DFT-PBEsol predicts that AuGa3Sc2 (P3m1) has a volume of 17.8 Å³ per atom.
HISS+SOC gives SrFe2PAs (I4mm) a volume of 16.8 Å³ per atom.
SevenNet-0 (machine-learned potential) gives Bi2InO4Sc3 (Amm2) a volume of 19.1 Å³ per atom.
r²SCAN+SOC gives CaH6LuNa (P-6) ((0001)-plane biaxial strain: -1%) a volume of 10.6 Å³ per atom.
rVV10 predicts that Hf2SSe2Te (P3m1) has a volume of 26.3 Å³ per atom.
When unstrained AsBeLi (P4/nmm) is measured, the volume is 14.57 Å³/atom (diffraction). r²SCAN+D3(BJ) gives AsBeLi (P4/nmm) ((100)-plane biaxial strain: +3%) a volume of 14.9 Å³ per atom.
MS1 gives Mg3TiRh4 (P4/mmm) a volume of 14.6 Å³ per atom.
DFT-r2SCAN predicts that O6PbSc2Sn (R3) ((0001)-plane biaxial strain: +3%) has a volume of 13.5 Å³ per atom.
revTPSS gives CoPS (Pmn2_1) (-2% [100] uniaxial strain) a volume of 13.1 Å³ per atom.
rSCAN gives Mg2N2Zr (P-3m1) a volume of 13.6 Å³ per atom.
In experiments on KLaO2 (R-3m) at ambient pressure, the volume is 18.49 Å³/atom (diffraction). PET-MAD-S 1.6 (machine-learned potential) gives KLaO2 (R-3m) (P = 7.5 GPa) a volume of 16.8 Å³ per atom.
Experimentally, AsLuO4 (I41/amd) has a volume of 12.53 Å³/atom (diffraction). Hartree-Fock gives scheelite-type AsLuO4 a volume of 11.5 Å³ per atom.
DFT-HSE06 gives Ag3NbSe2Te2 (Cmm2) a volume of 32.4 Å³ per atom.
DFT (LDA) gives F2NaSe2 (C2/m) a volume of 17.0 Å³ per atom.
WC predicts that CuAu-ordered AlGaN2 (P = 6 GPa) has a volume of 10.7 Å³ per atom.
PET-OMAD-S (machine-learned potential) gives TiVC2 (P4/mmm) a volume of 9.3 Å³ per atom.
rVV10 gives Se2Te (C2/m) a volume of 28.5 Å³ per atom.
r²SCAN+rVV10 predicts that PtS3Se3Sn2 (P3m1) has a volume of 23.0 Å³ per atom.
DFT-r2SCAN gives Au2Mg3Sc3 (P-62m) a volume of 21.5 Å³ per atom.
DFT-HSE06 gives AlCu3S4 (I-42m) (+2.25% [001] uniaxial strain) a volume of 18.2 Å³ per atom.
Experimentally, unstrained LuO4Ta (P2/c) has a volume of 11.92 Å³/atom (diffraction). r²SCAN+SOC gives fergusonite LuO4Ta (C2/c) ((001)-plane biaxial strain: -2.4%) a volume of 11.5 Å³ per atom.
rVV10 gives GeBiTe2Se (C2) (+1% biaxial strain in the (001) plane) a volume of 33.4 Å³ per atom.
In experiments on unstrained Se (P3121), the volume is 27.26 Å³/atom (diffraction). PET-OMat-S+D3(BJ) (machine-learned potential) gives trigonal Se ((0001)-plane biaxial strain: +1.5%) a volume of 25.8 Å³ per atom.
As measured, O2Se (P42/mbc) has a volume of 14.65 Å³/atom (173 K, diffraction). SevenNet-0+D3(BJ) (machine-learned potential) gives β-O2Se a volume of 14.7 Å³ per atom.